Calculated properties

GeRh$_4$TiZn$_2$ [P4/mmm, tetragonal]
functional: DFT-PBEsol
calculated bandgap: 0.00 eV

rhombohedral BN, at 4.5 GPa
functional: DFT-HSE06
calculated bandgap: 5.17 eV
observed: BN (3-layer polytype, R3m) at ambient pressure: optical gap = 5.95 eV (8 K, micro-photoluminescence)

BaIn$_2$ [Imma, orthorhombic], +1.5% biaxial strain in the (001) plane
functional: r2SCAN+SOC
calculated bandgap: 0.00 eV

As$_4$Ca$_4$CdZn [Cm, monoclinic]
functional: DFT-HSE06
calculated bandgap: 1.61 eV